Q: What does DFT-r2SCAN give for Mg2TaPd3 in P4/mmm (remark: doubtful: the k-mesh, or the interpolation on it, may be too coarse)?
A: The unit-cell edge length a is 2.924 Å and the c lattice constant is 11.04 Å.

In experiments on GeO2 (P42/mnm), a = 4.394, c = 2.852 Å (rutile) and the density is 6.286 g/cm³ (rutile, 293 K, X-ray).
Task: estimate the DFT-HSE06 result for tetragonal germanium oxide.
Answer: unit-cell edge length a 4.407 Å, c lattice constant 2.864 Å, crystal density 6.247 g/cm3, average nearest-neighbor distance 1.873 Å and average distance d_avg from Ge to the 6 nearest atoms 1.885 Å

Task: estimate the DFT-r2SCAN result for Nb6GaPt in Pm-3, cubic.
Answer: unit-cell edge length a 5.165 Å, crystal density 9.909 g/cm3, average nearest-neighbor distance 2.632 Å and average distance d_avg from Nb to the 14 nearest atoms 3.001 Å

Task: estimate the DFT-PBEsol result for MoPt2Co in Cmcm, orthorhombic.
Answer: unit-cell edge length a 5.338 Å, lattice constant b 9.443 Å, c lattice constant 4.375 Å, crystal density 16.42 g/cm3, average nearest-neighbor distance 2.630 Å and average distance d_avg from Mo to the 12 nearest atoms 2.684 Å

Task: estimate the DFT-HSE06 result for ZnIn2GeAs4 in I-42m, tetragonal.
Answer: unit-cell edge length a 5.897 Å, c lattice constant 11.75 Å, crystal density 5.424 g/cm3, average nearest-neighbor distance 2.504 Å and average distance d_avg from As to the 4 nearest atoms 2.552 Å

Task: estimate the DFT-r2SCAN result for Sc4AuAg2Cd in R-3m, rhombohedral.
Answer: unit-cell edge length a 4.855 Å, c lattice constant 23.77 Å, crystal density 7.238 g/cm3, average nearest-neighbor distance 2.903 Å and average distance d_avg from Ag to the 14 nearest atoms 3.175 Å

Q: What does DFT-r2SCAN give for ordered ZrIn0.5Al0.5 in Cmmm, orthorhombic?
A: The unit-cell edge length a is 6.158 Å, the lattice constant b is 8.666 Å, the c lattice constant is 3.097 Å, the crystal density is 6.515 g/cm3, the average nearest-neighbor distance is 3.076 Å and the average distance d_avg from Al to the 12 nearest atoms is 3.080 Å.

When Mo3Al (Pm-3n) is measured, a = 4.95 Å (A15) and the density is 8.619 g/cm³ (X-ray).
Q: What does DFT-r2SCAN give for A15 Mo3Al in Pm-3n, cubic?
A: The unit-cell edge length a is 4.949 Å, the crystal density is 8.624 g/cm3, the average nearest-neighbor distance is 2.548 Å and the average distance d_avg from Al to the 12 nearest atoms is 2.767 Å.

Q: What does DFT-r2SCAN give for ScTi3P2 in I4mm, tetragonal?
A: The unit-cell edge length a is 3.650 Å, the c lattice constant is 14.06 Å, the crystal density is 4.440 g/cm3, the average nearest-neighbor distance is 2.610 Å and the average distance d_avg from Ti to the 5 nearest atoms is 2.608 Å.

Q: What does DFT-r2SCAN give for NbAsP in Cm, monoclinic?
A: The unit-cell edge length a is 9.137 Å, the lattice constant b is 3.356 Å, the c lattice constant is 7.704 Å, the crystal density is 6.418 g/cm3, the average nearest-neighbor distance is 2.526 Å and the β (conventional cell) is 119.4 degrees.

When CaCu2O3 (Pmmn) is measured, a = 9.946, b = 4.079, c = 3.46 Å (on the paper's own axes).
Task: estimate the DFT-r2SCAN result for CaCu2O3 in Pmmn.
Answer: unit-cell edge length a 4.055 Å, c lattice constant 3.522 Å, crystal density 4.898 g/cm3, average nearest-neighbor distance 1.930 Å and average distance d_avg from Ca to the 6 nearest atoms 2.379 Å

Measurements on SrCaPb (Pnma) find a = 8.509, b = 5.189, c = 9.74 Å (single crystal, single-crystal X-ray diffraction, on the paper's own axes).
Q: What does DFT-r2SCAN give for SrCaPb in Pnma, orthorhombic?
A: The unit-cell edge length a is 8.517 Å, the lattice constant b is 5.216 Å, the c lattice constant is 9.669 Å, the crystal density is 5.179 g/cm3, the average nearest-neighbor distance is 3.309 Å and the average distance d_avg from Ca to the 4 nearest atoms is 3.245 Å.

Task: estimate the DFT-r2SCAN result for Ca6S5 in C2/m, monoclinic.
Answer: unit-cell edge length a 6.966 Å, lattice constant b 12.06 Å, c lattice constant 6.967 Å, crystal density 2.411 g/cm3, average nearest-neighbor distance 2.844 Å and β (conventional cell) 109.5 degrees

Measurements on KErO2 (R-3m) find a = 3.43, c = 18.58 Å (α-NaFeO2 type, X-ray powder diffraction) and a density of 6.25 g/cm³ (α-NaFeO2 type, X-ray density).
Q: What does DFT-PBEsol give for KErO2 in R-3m, rhombohedral?
A: The unit-cell edge length a is 3.422 Å, the c lattice constant is 18.38 Å, the crystal density is 6.371 g/cm3, the average nearest-neighbor distance is 2.399 Å and the average distance d_avg from Er to the 6 nearest atoms is 2.279 Å.

As measured, BiTaO4 (phase not stated) has a density of 9.149 g/cm³ (from XRD lattice parameters).
Task: estimate the DFT-r2SCAN result for bismuth orthotantalate in P2/c, monoclinic.
Answer: unit-cell edge length a 5.281 Å, lattice constant b 5.662 Å, c lattice constant 5.404 Å, crystal density 9.390 g/cm3, average nearest-neighbor distance 2.011 Å and β (conventional cell) 96.58 degrees

As measured, BaAgBi (P63/mmc) has a = 4.953, c = 9.146 Å.
Task: estimate the DFT-PBEsol result for BaAgBi in P63/mmc, hexagonal.
Answer: unit-cell edge length a 4.921 Å, c lattice constant 9.122 Å, crystal density 7.883 g/cm3, average nearest-neighbor distance 3.109 Å and average distance d_avg from Bi to the 3 nearest atoms 2.841 Å

Task: estimate the DFT-PBEsol result for Co4Ni in Immm, orthorhombic.
Answer: unit-cell edge length a 2.436 Å, lattice constant b 3.485 Å, c lattice constant 12.20 Å, crystal density 9.439 g/cm3, average nearest-neighbor distance 2.428 Å and average distance d_avg from Ni to the 12 nearest atoms 2.452 Å

Q: What does r²SCAN+rVV10 give for Ga2B2N3Sb in R3m, rhombohedral?
A: The unit-cell edge length a is 2.859 Å, the c lattice constant is 39.19 Å, the crystal density is 5.832 g/cm3, the average nearest-neighbor distance is 1.787 Å and the avg. NN distance (Ga) is 1.918 Å.

Task: estimate the DFT-r2SCAN result for HfTaMn2 in P4/mmm.
Answer: unit-cell edge length a 3.089 Å, c lattice constant 6.203 Å, crystal density 13.16 g/cm3, average nearest-neighbor distance 2.660 Å and average distance d_avg from Ta to the 8 nearest atoms 2.640 Å

Q: What does DFT-PBEsol give for MnPd4Cu3 in P4/mmm?
A: The unit-cell edge length a is 4.224 Å, the c lattice constant is 5.957 Å, the crystal density is 10.48 g/cm3, the average nearest-neighbor distance is 2.580 Å and the average distance d_avg from Pd to the 8 nearest atoms is 2.585 Å.

Q: What does DFT-r2SCAN give for ordered K0.5Na0.5CdSb in P-3m1, trigonal?
A: The unit-cell edge length a is 4.833 Å, the c lattice constant is 8.961 Å, the crystal density is 4.860 g/cm3, the average nearest-neighbor distance is 3.039 Å and the average distance d_avg from Sb to the 3 nearest atoms is 2.840 Å.

In the lab, NiGe (Pnma) shows a = 5.4, b = 3.45, c = 5.85 Å (powder, X-ray diffraction, on the paper's own axes).
Q: What does DFT-r2SCAN give for orthorhombic NiGe in Pnma?
A: The unit-cell edge length a is 5.321 Å, the lattice constant b is 3.436 Å, the c lattice constant is 5.810 Å, the crystal density is 8.210 g/cm3, the average nearest-neighbor distance is 2.324 Å and the average distance d_avg from Ni to the 10 nearest atoms is 2.560 Å.

Q: What does DFT-r2SCAN give for RhSnS in P21/c, monoclinic?
A: The unit-cell edge length a is 6.236 Å, the lattice constant b is 6.209 Å, the c lattice constant is 6.264 Å, the crystal density is 7.485 g/cm3, the average nearest-neighbor distance is 2.432 Å and the β (conventional cell) is 111.9 degrees.

Task: estimate the r²SCAN+D3(BJ) result for an atomically thin sheet of WSTe.
Answer: unit-cell edge length a 3.349 Å, average nearest-neighbor distance 2.523 Å and thickness d from the bottommost to the topmost atom 3.370 Å

Q: What does DFT-PBEsol give for LiAuP2 in Cc, monoclinic?
A: The unit-cell edge length a is 6.351 Å, the lattice constant b is 9.464 Å, the c lattice constant is 5.347 Å, the crystal density is 6.455 g/cm3, the average nearest-neighbor distance is 2.341 Å and the β (conventional cell) is 121.7 degrees.

Q: What does DFT-HSE06 give for AgGa3As2Se2 in P-4m2, tetragonal?
A: The unit-cell edge length a is 4.001 Å, the c lattice constant is 11.99 Å, the crystal density is 5.404 g/cm3, the average nearest-neighbor distance is 2.476 Å and the average distance d_avg from As to the 4 nearest atoms is 2.451 Å.

When LaPtGe2 (Cmcm) is measured, a = 4.377, b = 17.186, c = 4.394 Å (X-ray diffraction, on the paper's own axes).
Q: What does DFT-r2SCAN give for LaPtGe2 in Cmcm?
A: The unit-cell edge length a is 4.417 Å, the lattice constant b is 17.30 Å, the c lattice constant is 4.432 Å, the crystal density is 9.404 g/cm3, the average nearest-neighbor distance is 2.692 Å and the average distance d_avg from Pt to the 5 nearest atoms is 2.518 Å.

Task: estimate the DFT-r2SCAN result for SrPt3B in P4mm, tetragonal.
Answer: unit-cell edge length a 4.057 Å, c lattice constant 5.024 Å, crystal density 13.73 g/cm3, average nearest-neighbor distance 2.310 Å and average distance d_avg from B to the 5 nearest atoms 2.200 Å

Experiment gives MoGe2 (I4/mmm) a = 3.313, c = 8.195 Å (β, X-ray diffraction) and a density of 8.91 g/cm³ (β, MoSi2 type, calculated from X-ray cell).
Q: What does DFT-r2SCAN give for beta-molybdenum digermanide?
A: The unit-cell edge length a is 3.319 Å, the c lattice constant is 8.190 Å, the crystal density is 8.877 g/cm3, the average nearest-neighbor distance is 2.663 Å and the average distance d_avg from Mo to the 10 nearest atoms is 2.710 Å.

Task: estimate the DFT-r2SCAN result for NiIr2Si2 in P-3m1, trigonal.
Answer: unit-cell edge length a 3.932 Å, c lattice constant 5.003 Å, crystal density 12.38 g/cm3, average nearest-neighbor distance 2.382 Å and average distance d_avg from Ni to the 6 nearest atoms 2.450 Å

Experimentally, PNCl2 (Pnma) has a density of 1.98 g/cm³ (cyclic trimer).
Q: What does HSE06+D3 give for phosphonitrile chloride in Cmc21, orthorhombic?
A: The unit-cell edge length a is 11.68 Å, the lattice constant b is 6.740 Å, the c lattice constant is 4.918 Å, the crystal density is 1.988 g/cm3, the average nearest-neighbor distance is 1.778 Å and the avg. NN distance (Cl) is 1.997 Å.

Task: estimate the DFT-r2SCAN result for Hg4SrAs2 in R-3m, rhombohedral.
Answer: unit-cell edge length a 5.028 Å, c lattice constant 24.50 Å, crystal density 9.658 g/cm3, average nearest-neighbor distance 2.929 Å and average distance d_avg from As to the 11 nearest atoms 3.217 Å